1. CoRh2Pd [I-4m2]: r²SCAN V/N 14 Å³/atom
2. Sc2GeSb2Te7 [P-3m1]: HSE06 theoretical band gap 0.7 eV
3. SnLi2GeBr6 [R3]: MACE-MPA-0+D3(BJ) (machine-learned potential) (remark: without LO-TO splitting) maximum zone-center phonon frequency (no LO-TO splitting) 257 cm^-1
4. InAuAg2 [P4/mmm]: PET-OMat-S (machine-learned potential) bulk modulus B 85 GPa
5. Cu2Sr [Fd-3m]: r²SCAN formation enthalpy 0.1 eV/atom
6. ZnRb4Sb2 [R-3m]: PBEsol (remark: doubtful) low-frequency dielectric constant 8
7. Pd2ZrO6 [P-31m]: mBJ (remark: doubtful) hole conductivity effective mass (directional harmonic mean) 1.503 m_0
8. Sn4SrSe5 [Immm]: HSE06 theoretical band gap 0.5 eV
9. Au2HfMg [Fm-3m]: PET-OMAD-S (machine-learned potential) longitudinal wave velocity of the polycrystalline aggregate 3.624 km s⁻¹, polycrystalline transverse sound velocity 1.718 km s⁻¹, θ_D^el 219.5 K
10. Ag3K2CsSb2 [R-3m]: r²SCAN theoretical band gap 1.4 eV
11. CuTi4AgPt4 [Pmm2]: BLYP D(E) averaged from about 0.4 eV below to about 0.4 eV above E_F 0.946 states/eV per atom
12. HgMn3Te4 [Pm]: r²SCAN (remark: not the ground state) formation enthalpy -0.5 eV/atom
13. AgCsH3 [I4/mmm]: PBEsol V/N 17 Å³/atom
14. marcasite-type ruthenium diarsenide [Pnnm], uniaxial strain ∥ [001]: +2%: r²SCAN frequency of the lowest Γ-point optical mode (negative values denote imaginary frequencies) 133.0 cm^-1, average lattice thermal conductivity at room temperature 32.95 W/m-K, orientation-averaged phonon thermal conductivity at room temperature for isotopically pure material 36.09 W/m-K; vs experiment: unstrained RuAs2 (Pnnm): thermal conductivity = 16 W/(m K) (polycrystal, 295 K, laser flash)
15. Ga2O3 (gallium sesquioxide) [R-3], pressure: 9 GPa: HSE06 theoretical band gap 5.0 eV; vs experiment: Ga2O3 (C2/m) at ambient pressure: band gap = 4.8 eV (approximate)
16. Cd2InTlF4Cl2 [I4mm], pressure: 1 GPa: PET-OMat-S (machine-learned potential) V/N 22 Å³/atom